compound  space group  lab value  functional  atomic volume [A^3/atom]
Li2HgCl2  #139  -  r2SCAN+rVV10  20.7
CaLu3Pd4  #229  -  r²SCAN  20.2
Mg2PtSb  #216  -  r²SCAN  19.2
Na5SnSb  #160  -  PBE  27.7
K2CdI2F2  I4/mmm  -  vdW-DF3-opt2  26.3
gamma′-GaSe  -  GaSe (P63/mmc): volume 24.13 Å³/atom (diffraction)  r2SCAN+D4  24.7
NbOI2  C2  -  r2SCAN+rVV10  27.1
OsP3  Pnma  -  r²SCAN  15.8
Y2AsO4(N3)  C2  -  r2SCAN+rVV10  14.4
AgAu3O6  #1  -  r2SCAN+rVV10  12.8
NaAsTe2  R-3m  -  r2SCAN+rVV10  28.1
SrTl2P2  R-3m  -  r²SCAN  27.9